DFT results

Crystal & Symmetry & System & Functional & Remark & Highest phonon wavenumber at q = 0 (without LO–TO splitting) [1/cm] & expt. \\
\hline
Zr3S3SeTe2 & Cm & - & rVV10 & without LO-TO splitting & 317 & - \\
MoCrSi4C6 & P3m1 & - & GGA-PBEsol & without LO-TO splitting & 796 & - \\
KGdO2 & R-3m & - & SevenNet-0 (machine-learned potential) & without LO-TO splitting & 475 & - \\
Sr2Mn4PbGe3 & Amm2 & - & GGA-PBEsol & without LO-TO splitting & 281 & - \\
YNbO4 & P2/c & - & PET-OMat-S (machine-learned potential) & without LO-TO splitting & 774 & YNbO4 (M fergusonite (monoclinic), C2/c): highest zone-centre phonon 832 cm⁻¹ (Raman-active modes only, Raman spectroscopy) \\
ScCuO2 & P-421m & - & GGA-PBEsol & without LO-TO splitting & 523 & - \\
Sn4HgCd3S4 & Cm & ε_[001] = +1%, uniaxial & GGA-PBEsol & without LO-TO splitting & 245 & - \\
MoS3 & Imma & +1% biaxial strain in the (001) plane & CHGNet 0.3.0 (machine-learned potential) & without LO-TO splitting & 475 & - \\
CmCo2 & Fd-3m & same lattice as CmPt2 & r2SCAN meta-GGA & without LO-TO splitting & 162 & - \\
AgCsSiF6 & P312 & - & GGA-PBEsol & without LO-TO splitting & 688 & - \\
ZnMgAu2 & P4/mmm & - & SOGGA & without LO-TO splitting & 261 & - \\
Au2AgTeSe3I & Cm & +3% strain along [001], no Poisson relaxation & GGA-PBEsol & without LO-TO splitting & 208 & - \\
scheelite-type scandium vanadate & - & - & PET-OMAD-S (machine-learned potential) & without LO-TO splitting & 811 & highest zone-centre phonon 826.1 cm⁻¹ (powder, Raman) \\
B2 nickel monoaluminide & - & ε_[110] = -1%, uniaxial & GGA-PBEsol & without LO-TO splitting & 312 & - \\
GaAlCuS3Br & Cm & +4.5% shear deformation between [001] and [010] & GGA-PBEsol & without LO-TO splitting & 449 & - \\
1T-hafnium diselenide & P-3m1 & - & r2SCAN+D3(BJ) & without LO-TO splitting & 223 & - \\